Calculated properties

HSE06 run on Hf1 La2 O6 Zn1 (space group No. 148) finished: computed band-gap energy = 6.06 eV
HSE06 run on Ga1 O1 P1 Zn1 (space group No. 29) finished: computed band-gap energy = 1.90 eV
MACE-MPA-0+D3(BJ) (machine-learned potential) run on ilmenite-type magnesium metagermanate (space group No. 148), +3% biaxial strain in the (10-10) plane finished: strain energy = 17.29 meV/atom, average of the two in-plane principal stresses (tension taken as positive) = 8.895 GPa
PET-OMat-S (machine-learned potential) run on Al3 Ga2 Zr1 (space group No. 115) finished: ω_max(Γ) of the simulation cell = 320.6 cm-1
r2SCAN+rVV10 run on 3R-MoSe2 (space group R3m) finished: lowest zone-center optical phonon frequency (negative if imaginary) = 170.2 cm-1, directionally averaged lattice thermal conductivity κL at room temperature = 34.78 W/m-K, lattice contribution to the thermal conductivity normal to the c axis at room temperature = 50.84 W/m-K, average lattice thermal conductivity of the isotopically pure crystal at room temperature = 38.05 W/m-K; vs expt.: MoSe2 (P63/mmc): thermal conductivity = 35 W/(m K) (in the basal plane, 295 K, time-domain thermoreflectance)
r2SCAN+D3(BJ)-ATM run on Al1 Ga2 La1 O6 (space group No. 148) finished: conduction-band effective mass = 0.44 mₑ
HSE06 run on As3 Ga2 In4 P3 (space group No. 156), at 4 GPa finished: computed band-gap energy = 1.02 eV
PBEsol run on ordered LiMg0.5Zn0.5H3 (space group No. 146) (remark: doubtful) finished: hole conductivity effective mass (directional harmonic mean) = 1.374 mₑ